DFT results

Formula & Space group & System & Method & Remark & Result & experiment \\
\hline
orthorhombic MoB$_4$ & Immm, #71 & - & PET-MAD-S 1.6 (machine-learned potential) & - & volume 8.4 A^3/atom & - \\
FeO & Fm-3m & +2.4% biaxial strain in the (111) plane & PBEsol & - & a 4.263 Å; density 6.171 g/cm3; mean nearest-neighbour distance 2.132 Å; d$_{min}$(Fe–first shell) 2.132 Å; maximum distance from Fe to its first-shell neighbors 2.132 Å; strain perpendicular to the (111) plane -3.320 % & unstrained FeO (B1, Fm-3m): density = 5.745 g/cm³; unstrained FeO (rock-salt, Fm-3m): a = 4.3 Å \\
Rb2SiF6 & Fm-3m & on the lattice of K2SiF6 & PBEsol & - & minimum optical phonon frequency ω$_{min}$ at the Γ point (imaginary modes negative) 104.3 cm-1; mean electronic dielectric constant ε$_∞$ 2.073; long-wavelength index of refraction (isotropic average) 1.440; optical anisotropy Δn (n$_e$ − n$_o$) 0.000 & unstrained Rb2SiF6 (Fm-3m): refractive index = 1.3534 (at 589 nm) \\
monoclinic Ga$_2$Al$_2$NSb$_3$ & Pm, #6 & - & r2SCAN & - & near-Fermi-level density of states (DOS, window half-width ≈ 0.2 eV) 0.182 states/eV per atom & - \\
Nb3WO8 & P2/m & - & PET-MAD-S 1.6 (machine-learned potential) & - & minimum optical phonon frequency ω$_{min}$ at the Γ point (imaginary modes negative) 80.64 cm-1 & - \\
rhombohedral InAlPAs & R3m, #160 & -1.5% biaxial strain in the (0001) plane & LDA & - & hole effective mass (harmonic mean over directions) 0.141 mₑ; ΔE vs. the undeformed cell 5.076 meV per atom; avg. in-plane stress (+ = tension) -2.349 GPa & - \\
cubic RuSi & F$\bar{4}$3m, #216 & - & AM05 & - & energy difference ΔE with respect to the P213 phase 1137 meV per atom & - \\
Sn4SiC3 & Pmm2 & at 2 GPa & rVV10 & - & near-Fermi-level density of states (DOS, window half-width ≈ 0.2 eV) 0.347 states/eV per atom & - \\
trigonal SnSi$_5$ & P3m1, #156 & - & PBE & - & density 3.155 g/cm3; mean nearest-neighbour distance 2.400 Å; a 4.000 Å; unit-cell edge length c 9.842 Å; average distance from the Sn site to its 4 nearest neighbors 2.549 Å & - \\
tetragonal ScTaO$_4$ & P$\bar{4}$m2, #115 & - & PBE & - & hole effective mass (harmonic mean over directions) 1.328 mₑ & - \\
MoSSe & P-3m1 & P-3m1 order with 10% unlike pairs & GFN1-xTB (tight binding) & doubtful: it relaxed to a cell whose proportions differ from the given one's by over 8% & computed band gap E$_g$ 0.98 eV & MoSSe (P3m1): optical gap = 1.78 eV (film, 1 layer, 0 K, photoluminescence of the neutral exciton) \\
body-centered cubic Nb & - & - & MACE-MPA-0 (machine-learned potential) & - & elastic stiffness coefficient c$_{11}$ 233.2 GPa; elastic stiffness coefficient c$_{12}$ 120.1 GPa; elastic stiffness coefficient c$_{44}$ -16.70 GPa & C11 = 240.2 GPa (single crystal), C12 = 135 GPa (bcc), C44 = 28.7 GPa (single crystal, 300 K) \\
monoclinic Al$_4$PAs$_3$ & Cc, #9 & - & PET-OMAD-S (machine-learned potential) & - & E$_{form}$ -0.46 eV/atom & - \\
KAg3Li4S4 & P-43m & - & PBEsol & - & volume 18.9 A^3/atom & - \\
rhombohedral CuGaS$_2$ & R3m, #160 & - & r2SCAN & - & E$_{form}$ -0.55 eV/atom & - \\
Ba2MnFeO6 & P4/mmm & -0.8% uniaxial strain along [100] & PBEsol & - & magnetic moment 0.68 μB/atom & - \\